SbI3 [P-31m], neutral interstitial lithium, 24 atoms per supercell / r2SCAN+D3(BJ) / calculated widest gap near the Fermi level 1.959 eV / calculated gap between filled and empty levels 0.000 eV; vs experiment: undoped SbI3 (R-3): band gap = 2.2 eV
MoCr3O8 [Pm], nitrogen incorporated on the oxygen sublattice (site 1 of 8), x_N = 12.5% / PBE / density of states within about 0.4 eV of the Fermi level 0.338 states/eV per atom / spin polarisation near the Fermi level 60.61 % / net spin moment of the cell 6.647 μB / largest spin moment on one atom 2.023 μB
CdHgS2 [P3m1], Se substituting for S (next to 1 Cd and 3 Hg), 1 in 18 / PET-OMAD-S (machine-learned potential) / substitution energy 0.1 eV
Be2CdZnTe2Se2 [Cm] / r2SCAN / energy of mixing from Be2CdZnTe4 and Be2CdZnSe4 in the Cm structure 27.30 meV/atom
AgI [I4/mmm], sulfur incorporated on the iodine sublattice, -0.8% biaxial strain in the (001) plane, 1/16 doping / PET-OMat-S (machine-learned potential) / substitution energy 0.6 eV
VCoNiSi3 [R3m], neutral Co-on-Si antisite (next to 3 Co and 1 Ni), 24-atom cell / PBE / net spin moment of the cell 1 μB / largest spin moment on one atom 0.953 μB
Ga4Al2N3P3 [P3m1], sulfur incorporated on the phosphorus sublattice (site 1 of 3), site fraction 1/9 / LDA (remark: doubtful) / net spin moment of the cell 0.000 μB / largest spin moment on one atom 0.000 μB
Ru2Pt2NiAl5 [P4mm], (110) surface, d_slab = 6.5 Å / PBE / surface energy 1.5 J/m²
CsGeBrI2 [Pmm2] / PBE / calculated widest gap near the Fermi level 1.052 eV / calculated gap between filled and empty levels 1.052 eV
PbSnO2 [R3m], (11-20) surface, d_slab = 3.8 Å / LDA / electron affinity 2.8 eV
Bi4S3Te3 [Cm], neutral Bi-on-Te antisite (site 1 of 3), 30-atom cell / PBE+D3(BJ) / calculated widest gap near the Fermi level 0.209 eV / calculated gap between filled and empty levels 0.000 eV; vs experiment: undoped Bi2Te1.5S1.5 (alloy, R-3m): band gap = 0.2 eV (ARPES at 10-80 K)
Sb4AsPS4 [Cm], (010) surface, 5.9 Å film / PBEsol / mean distance to the nearest neighbour 2.390 Å / distance between the film's outermost nuclei 4.546 Å / shortest distance between two atoms 2.165 Å